[DFT-PBE] ordered Ba0.5Sr0.5HfO3 [P4/mmm, tetragonal], -0.8% equibiaxial strain in (001): atomic volume = 14 A^3/atom
[DFT-PBE] lead copper zinc oxide (Pb2CuZnO4) [P4/mmm, tetragonal]: atomic volume = 16 A^3/atom
[rev-vdW-DF2] B3N4Sb [P-6m2, hexagonal]: atomic volume = 11 A^3/atom
[DFT-PBEsol] gallium aluminum nitride (Ga2AlN3) [I-4m2, tetragonal]: atomic volume = 11 A^3/atom
[PET-OMat-S (machine-learned potential)] ordered Sc0.6Al0.4N [R-3m, rhombohedral], -4.5% equibiaxial strain in (0001): atomic volume = 10 A^3/atom
[DFT-PBE] TiPt intermetallic [R-3m, rhombohedral]: atomic volume = 16 A^3/atom [lab value: TiPt (Pm-3m): volume = 16.26 Å³/atom (diffraction)]
[DFT-r2SCAN] wurtzite OZn: atomic volume = 12 A^3/atom [lab value: volume = 11.80 Å³/atom (diffraction)]
[DFT-PBEsol] Al3Co intermetallic [Pm-3m, cubic]: atomic volume = 13 A^3/atom
[PET-OMat-S (machine-learned potential)] Br3GeRb [Pm-3m, cubic], pressure: 2 GPa: atomic volume = 32 A^3/atom [lab value: Br3GeRb (Pna21) at ambient pressure: volume = 34.80 Å³/atom (diffraction)]
[PBE+D3(BJ)] molybdenum rhenium telluride (MoReTe4) [Cm, monoclinic]: atomic volume = 25 A^3/atom
[rev-vdW-DF2] MgPbO2 [P4mm]: atomic volume = 18 A^3/atom
[PET-MAD-S 1.6 (machine-learned potential)] ordered In0.5Ga0.5As [R-3m, rhombohedral]: atomic volume = 21 A^3/atom